According to MACE-MPA-0 (machine-learned potential), tetragonal BC2Sc2 (space group I4/mmm, no. 139) ((001) in-plane biaxial strain of +1.5%, no out-of-plane cell relaxation) (remark: without LO-TO splitting) has a highest zone-center phonon of 1326 cm⁻¹.

At the HSE level, monoclinic BiCa2Sb3Sn4 (space group Pm, no. 6) (remark: doubtful: it includes the strain energy of another functional's geometry) shows a formation energy of -0.27 eV per atom.

According to r²SCAN, Ir5InAl4 (space group P4/mmm) has a volume of 14.1 Å³ per atom.

According to GGA-PBEsol, orthorhombic CdCo2Nd (space group Pmma, no. 51) (remark: 4f moments left out) has a magnetic moment of 0.58 μB per atom.

According to HSEsol, La2AuCu (space group Pmc21) has a volume of 25.9 Å³ per atom.

According to HSE, V3Pd2Pt (space group P4/mmm) (remark: doubtful) has an elastic constant C33 of 406.4 GPa.

At the HSE level, orthorhombic Au2V (space group Cmcm, no. 63) (-1.5% uniaxial strain parallel to [100]) (remark: doubtful) shows a calculated band gap of 0.00 eV.

At the HSE06+D3(BJ) level, tetragonal AsCl5La2Na2 (space group I4/mmm, no. 139) (remark: doubtful: it includes the strain energy of another functional's geometry) shows a formation energy of -2.01 eV per atom.

At the GGA-PBEsol level, c-zirconia shows a volume of 10.8 Å³ per atom. When it is measured, the volume is 10.99 Å³/atom (diffraction).

At the r²SCAN level, TiMoNiCo5 (space group Pmm2) (remark: doubtful) shows a density of 8.874 g/cm³, a mean distance to the nearest neighbour of 2.518 Å, a lattice constant a of 3.576 Å, a lattice constant b of 3.622 Å, a lattice constant c of 7.182 Å and a mean distance from the Co site to its 12 nearest neighbours of 2.542 Å.

According to LDA, rhombohedral ReS3SeTi (space group R3m, no. 160) has a volume of 17.4 Å³ per atom.

At the r2SCAN+D3(BJ) level, rhombohedral AtCN (space group R3m, no. 160) (constrained to the CIN lattice) shows a hole mass (harmonic mean over directions) of 1.329 m_e.

At the r2SCAN0 level, hexagonal ordered Cd0.5Zn0.5S0.5Se0.5 (space group P6_3mc, no. 186) (-2% isotropic strain within the (10-10) plane) shows a calculated band gap of 3.19 eV. Experiment gives Cd0.5Zn0.5S0.5Se0.5 (wurtzite, P63mc) a band gap of 2.43 eV (film, 300 K, optical transmission).

At the r²SCAN level, Ag6GeSO8 (space group I41/amd) (-1% biaxial strain in the (001) plane) shows an energy relative to the unstrained cell of 0.814 meV/atom and a mean in-plane stress, positive in tension of -0.767 GPa.

According to HSE06+D3, rhombohedral silver cyanide (AgCN) (space group R3m, no. 160) ((11-20) in-plane biaxial strain of +1%, no out-of-plane cell relaxation) has an electron effective mass of 0.68 electron masses.

According to r²SCAN, orthorhombic CoNi2Pt3Si3 (space group Imm2, no. 44) (+1.5% uniaxial strain parallel to [001]) has a volume of 13.4 Å³ per atom.